{"compound": "K5MnF9", "space_group": "Pmc2_1, no. 26", "method": "DFT-r2SCAN", "magnetic moment [μB/atom]": 0.20}
{"compound": "NdAuPb", "space_group": "P-3m1, no. 164", "method": "DFT-PBEsol", "magnetic moment [μB/atom]": 1.25}
{"compound": "LiHFePO5", "space_group": "P-1, no. 2", "system": "AFM, alternating (001) planes", "method": "DFT-PBE", "magnetic moment [μB/atom]": 0.00}
{"compound": "Fe2Ni", "space_group": "P-3m1, no. 164", "method": "DFT-PBE", "magnetic moment [μB/atom]": 1.96}
{"compound": "HfFe2", "space_group": "Fd-3m, no. 227", "system": "ferromagnetic", "method": "DFT-r2SCAN", "magnetic moment [μB/atom]": 1.17, "measured": "HfFe2 (Fd-3m): net moment = 1.12 μB/atom (at 4.2 K)"}
{"compound": "ScV3As5", "space_group": "P-62m", "system": "at 6 GPa", "method": "DFT-PBE", "magnetic moment [μB/atom]": 0.23}
{"compound": "dicalcium ruthenate", "space_group": "Cmce, no. 64", "system": "+2% isotropic strain within the (001) plane", "method": "DFT (LDA)", "magnetic moment [μB/atom]": 0.15}
{"compound": "Pd2Co3", "space_group": "R-3m, no. 166", "method": "DFT-PBEsol", "magnetic moment [μB/atom]": 1.18}